Computed values

Formula & Space group & System & measured & Functional & Result \\
\hline
B11 TiAg & P4/nmm, tetragonal & +0.75% axial strain in the [001] direction & unstrained TiAg (P4/nmm): a = 2.903 Å & GGA-PBEsol & lattice constant a 2.868 Å; lattice constant c 8.099 Å; density 7.764 g/cm³; mean distance to the nearest neighbour 2.819 Å; shortest distance from Ti to its first shell of neighbours 2.770 Å; longest distance from Ti to its first shell of neighbours 2.902 Å \\
monoclinic NbMo$_3$As$_4$ & Pm, monoclinic & +1% isotropic strain within the (001) plane & - & GGA-PBEsol & lattice constant a 6.047 Å; lattice constant b 3.412 Å; lattice constant c 6.368 Å; density 8.601 g/cm³; mean distance to the nearest neighbour 2.534 Å; shortest distance from As to its first shell of neighbours 2.505 Å \\
rhombohedral ordered Ge$_{0.5}$Si$_{2.5}$N$_4$ & R$\bar{3}$m, rhombohedral & +0.75% isotropic strain within the (0001) plane & - & GGA-PBEsol & lattice constant a 5.570 Å; lattice constant c 13.58 Å; density 4.439 g/cm³; mean distance to the nearest neighbour 1.826 Å; shortest distance from Si to its first shell of neighbours 1.789 Å; longest distance from Si to its first shell of neighbours 1.918 Å \\
trigonal TaZrN$_2$ & P3m1, trigonal & at 3 GPa & - & GGA-PBE & lattice constant a 3.297 Å; lattice constant c 5.965 Å; density 8.878 g/cm³; mean distance to the nearest neighbour 2.034 Å; shortest distance from Ta to its first shell of neighbours 1.976 Å; longest distance from Ta to its first shell of neighbours 2.087 Å \\
A15 Cr$_3$Si & - & - & a = 4.56 Å, density 6.4 g/cm³ (cubic, 298 K) & GGA-PBEsol & lattice constant a 4.464 Å; density 6.870 g/cm³; mean distance to the nearest neighbour 2.298 Å; shortest distance from Si to its first shell of neighbours 2.496 Å; longest distance from Si to its first shell of neighbours 2.496 Å \\
NbSi4C3Ge2 & P3m1 & at 3 GPa & - & GGA-PBEsol & lattice constant a 3.005 Å; lattice constant c 17.10 Å; density 4.800 g/cm³; mean distance to the nearest neighbour 2.064 Å; shortest distance from C to its first shell of neighbours 1.833 Å; longest distance from C to its first shell of neighbours 1.915 Å \\
tetragonal V$_2$O$_2$Te & I4$_1$md, tetragonal & at 5 GPa & - & GGA-PBEsol & lattice constant a 5.513 Å; lattice constant c 8.910 Å; density 6.414 g/cm³; mean distance to the nearest neighbour 2.012 Å; shortest distance from Te to its first shell of neighbours 2.620 Å; longest distance from Te to its first shell of neighbours 2.620 Å \\
monoclinic BiSbSeTe$_2$ & C2/m, monoclinic & - & - & r²SCAN+D3(BJ) & lattice constant a 20.56 Å; lattice constant b 4.246 Å; lattice constant c 7.372 Å; density 6.912 g/cm³; mean distance to the nearest neighbour 2.996 Å; β of the conventional cell 96.78 ° \\
Hf2N & P42/mnm & - & - & GGA-PBE & lattice constant a 5.343 Å; lattice constant c 3.254 Å; density 13.26 g/cm³; mean distance to the nearest neighbour 2.232 Å; shortest distance from N to its first shell of neighbours 2.232 Å; longest distance from N to its first shell of neighbours 2.244 Å \\
orthorhombic TiV$_2$Ir$_5$ & Ibam, orthorhombic & - & - & GGA-PBE & lattice constant a 5.428 Å; lattice constant b 10.89 Å; lattice constant c 7.788 Å \\
orthorhombic K$_2$NaGaP$_2$ & Ibam, orthorhombic & +1.5% axial strain in the [010] direction & K2NaGaP2 (Ibam): a = 6.613, b = 14.49, c = 6.401 Å (diffraction, on the paper's own axes); unstrained K2NaGaP2 (orthorhombic, Ibam): density 2.521 g/cm³ (X-ray density) & GGA-PBE & lattice constant a 6.613 Å; lattice constant b 14.85 Å; lattice constant c 6.415 Å; density 2.455 g/cm³; mean distance to the nearest neighbour 2.804 Å; shortest distance from P to its first shell of neighbours 2.483 Å \\
hexagonal Al$_4$SbPS$_3$ & P$\bar{6}$m2, hexagonal & at 8 GPa & - & GGA-PBE & lattice constant a 7.487 Å; lattice constant c 3.558 Å; density 3.431 g/cm³; mean distance to the nearest neighbour 2.388 Å; shortest distance from P to its first shell of neighbours 2.288 Å; longest distance from P to its first shell of neighbours 2.288 Å \\
rhombohedral KInS$_2$ & R$\bar{3}$m, rhombohedral & +0.75% isotropic strain within the (0001) plane & KInS2 (α-NaFeO2 type, R-3m): a = 3.875, c = 21.794 Å (normal conditions, quenched high-pressure phase) & GGA-PBEsol & lattice constant a 3.906 Å; lattice constant c 21.58 Å; density 3.810 g/cm³; mean distance to the nearest neighbour 2.780 Å; shortest distance from S to its first shell of neighbours 2.661 Å; longest distance from S to its first shell of neighbours 2.661 Å \\
orthorhombic BaGdSi$_4$ & Immm, orthorhombic & +1% isotropic strain within the (010) plane & - & GGA-PBEsol & lattice constant a 3.949 Å; lattice constant b 7.350 Å; lattice constant c 9.104 Å; density 5.115 g/cm³; mean distance to the nearest neighbour 2.652 Å; shortest distance from Gd to its first shell of neighbours 3.128 Å \\
hexagonal ordered Cd$_{0.5}$Zn$_{0.5}$ & P$\bar{6}$m2, hexagonal & - & - & GGA-PBEsol & lattice constant a 2.919 Å; lattice constant c 4.791 Å; density 8.350 g/cm³; mean distance to the nearest neighbour 2.919 Å \\
In3GaSe3S & P3m1 & +1.6% uniaxial strain along [11-20] & - & PBE+D3(BJ) & lattice constant a 3.928 Å; lattice constant c 16.27 Å; density 5.166 g/cm³; mean distance to the nearest neighbour 2.584 Å; shortest distance from Ga to its first shell of neighbours 2.521 Å; longest distance from Ga to its first shell of neighbours 2.625 Å \\